Simulation summary

In experiments on Ag2Te (P21/c), the volume is 22.56 Å³/atom (297 K, diffraction). According to PET-OMAD-S (machine-learned potential), orthorhombic Ag2Te (P212121) has a volume of 22.1 Å³ per atom.